Simulation summary

Calculations on vaterite CaCO3 (Ama2 model) (biaxial ε∥ = +2%, (001) plane) with HSE06@PBE yield a computed smallest direct gap of 7.069 eV.

With MACE-MPA-0 (machine-learned potential), we obtain for MgZn4O5 (P3m1, no. 156) (P3m1 configuration, 10% heteroatomic pairs) an energy of formation of -1.8 eV/atom.

With PW91, we obtain for InGaN2 (P3m1, no. 156) (strained +1.2% in shear between [0001] and [1-100]) a hole mass (harmonic mean over directions) of 0.168 m_e.

With PET-OMat-S+D3(BJ) (machine-learned potential), we obtain for Sr2NbInO6 (Fm-3m, no. 225) (under 3 GPa) a volume of 14 Å³/atom. Experiment gives Sr2NbInO6 (P21/c) at ambient pressure a volume of 13.36 Å³/atom (diffraction).

With r²SCAN, we obtain for Mg3Co3MnO8 (R-3m, no. 166) a largest spin moment on one atom of 2.960 μB.

Calculations on a sheet of SnSSe with GGA-PBE (remark: doubtful) yield an electron affinity of 5.8 eV.

With optB88-vdW, we obtain for In4PAs2Sb (Amm2, no. 38) a volume of 31 Å³/atom.

Calculations on Sn5Ge3Si4 (P3m1) (-4.5% uniaxial strain along [1-100]) with HSEsol yield a computed band gap of 0.0 eV.

With SevenNet-0+D3(BJ) (machine-learned potential), we obtain for MgGeTi2O6 (R3, no. 146) (+3% biaxial (11-20) strain at constant perpendicular cell length) an energy relative to the unstrained cell of 9.175 meV/atom and a mean in-plane stress, positive in tension of 6.350 GPa.

Calculations on CsCl-type NiGa with GGA-PBEsol yield a density of states within about 0.2 eV of the Fermi level of 0.425 states/eV per atom, a mean Fermi velocity of 7.336 10⁵ m/s, a Drude plasma energy (mean over directions) of 7.272 eV and a resistivity times mean free path, ρλ (mean over directions) of 7.070 10⁻¹⁶ Ω m².

With LDA, we obtain for ScAlB2N4 (P3m1, no. 156) a computed band gap of 1.1 eV.

Calculations on ScIn2GaN4 (Cm) (-1.5% biaxial strain in the (001) plane) with GLLB-SC (remark: doubtful) yield a hole mass (harmonic mean over directions) of 1.177 m_e.